DFT results

Compound & Symmetry & Case & Theory & Remark & Result & measured \\
\hline
PtTe$_{2}$ & - & 2D sheet, biaxial in-plane strain ε = +2% & optB88-vdW & without LO-TO splitting & ω$_{max}$(Γ) 169 1/cm & - \\
CdZnSc4O8 & F-43m & - & r²SCAN & - & mean atomic volume 12.6 Å^3/atom & - \\
Ni$_{2}$O$_{3}$Pb & Cmmm & at 2 GPa & SevenNet-0 (machine-learned potential) & doubtful: it relaxed to a cell whose proportions differ from the given one's by over 8% & mean atomic volume 14.0 Å^3/atom & - \\
La$_{2}$O$_{6}$W & P2$_{1}$2$_{1}$2$_{1}$ & uniaxial strain ε = +1% along [010] & GGA-PBEsol & - & mean atomic volume 14.6 Å^3/atom & unstrained La2O6W (Pmn21): volume 15.04 Å³/atom (298 K, diffraction) \\
TaSn2Se6 & P-3m1 & on the lattice of VSn2Se6 & PBE+D3(BJ) & - & average nearest-neighbor distance 2.676 Å; average of the 6 shortest interatomic distances from the Ta site 2.643 Å & - \\
InGaAs2 & P3m1 & - & GGA-PBEsol & - & mean atomic volume 25.4 Å^3/atom & - \\
epsilon-Cu3Sn & Pmmn & - & GGA-PBEsol & - & enthalpy of formation -0.02 eV/atom & formation enthalpy -32.8 kJ/mol (orthorhombic Cu3Ti type) \\
Al$_{2}$FeLa$_{3}$O$_{9}$ & Cmmm & +3% equibiaxial strain in (001) & rev-vdW-DF2 & - & near-Fermi-level density of states (DOS, window half-width ≈ 0.4 eV) 0.183 states/eV per atom; electron spin polarization in an energy window around E$_{F}$ -35.43 %; maximum site-projected spin moment 3.105 μB & - \\
AlO$_{4}$ScZn & R3m & -3.6% equibiaxial strain in (0001) & rigid-ion Morse (force field) & - & mean atomic volume 10.3 Å^3/atom & - \\
InBSb2 & P3m1 & -0.8% biaxial strain in the (11-20) plane & MACE-MPA-0 (machine-learned potential) & - & mean atomic volume 26.1 Å^3/atom & - \\
SrPbSn2O6 & I-42m & +2% uniaxial strain along [001] & MACE-MPA-0 (machine-learned potential) & - & E$_{strained}$ − E$_{unstrained}$ 3.076 meV per atom; σ$_{uniaxial}$ (tensile > 0) 3.494 GPa & - \\
rock-salt NNb & - & constrained to the ZrN lattice & r²SCAN & - & elastic constant C$_{44}$ 60.38 GPa; ν$_{VRH}$ 0.318; longitudinal wave speed c$_{L}$ in a polycrystal 6.613 km s⁻¹; S-wave velocity of the polycrystalline material 3.418 km s⁻¹; Debye temperature from elastic constants 496.7 K & unstrained NNb (Fm-3m): C44 117 GPa (295 K, neutron scattering), Poisson's ratio 0.26 (sound velocity), Debye temperature 363 K (calorimetric, heat capacity); unstrained NNb (hexagonal epsilon-NNb, P63/mmc): longitudinal speed of sound 8.77 km/s (ceramic, 300 K, ultrasonic interferometry), transverse speed of sound 4.91 km/s (ceramic, 300 K, ultrasonic interferometry) \\
Cl$_{6}$Cs$_{2}$Pt & Fm$\bar{3}$m & - & GGA-PBE & - & mean atomic volume 32.9 Å^3/atom & volume 29.35 Å³/atom (diffraction) \\
Al$_{2}$AsBi & P3m1 & - & LDA+SOC & without LO-TO splitting & ω$_{max}$(Γ) 345 1/cm & - \\
OSnTi$_{2}$ & Cmmm & - & GGA-PBE & - & enthalpy of formation -1.16 eV/atom & - \\
W3S5Se & - & sheet, +1.5% uniaxial strain along a shortest lattice vector & r²SCAN & - & electron effective mass m* 0.29 mₑ & - \\
anatase-type O$_{2}$Zr & I4$_{1}$/amd & uniaxial strain ε = +0.5% along [001] & GGA-PBEsol & - & cell parameter a 3.994 Å; lattice constant c 10.71 Å; ρ 4.788 g/cm³; average nearest-neighbor distance 2.066 Å; distance from oxygen to the closest atom in its first coordination shell 2.066 Å; maximum first-shell O–neighbour separation r$_{max}$ 2.151 Å & unstrained O2Zr (phase not stated): density 5.75 g/cm³ (ceramic, listed as bulk density) \\
CsN$_{6}$Nb$_{2}$ & Fd$\bar{3}$m & at 7.5 GPa & GGA-PBE & - & mean atomic volume 15.3 Å^3/atom & - \\
Cl$_{6}$Cs$_{2}$Ge & Fm$\bar{3}$m & - & r²SCAN & - & mean atomic volume 30.5 Å^3/atom & volume 29.56 Å³/atom (diffraction) \\
CoFe$_{7}$ & Im$\bar{3}$m & -1.2% equibiaxial strain in (001) & GGA-PBEsol & - & net spin moment 2.21 Bohr magnetons per atom & - \\
N$_{2}$SiZn & R3m & - & r²SCAN & - & calculated minimum direct band gap 1.059 eV & - \\
Al$_{5}$Ni & Amm2 & - & EAM (force field) & doubtful: it relaxed to a cell whose proportions differ from the given one's by over 8% & frequency of the lowest Γ-point optical mode (negative values denote imaginary frequencies) 95.18 1/cm & - \\
GeO$_{16}$TiZr$_{6}$ & C2 & -3.6% equibiaxial strain in (001) & r²SCAN & doubtful & E$_{strained}$ − E$_{unstrained}$ 24.55 meV per atom & - \\
hexagonal NNi$_{3}$ & - & +2% equibiaxial strain in (0001) & GGA-PBE & - & mean atomic volume 10.1 Å^3/atom & - \\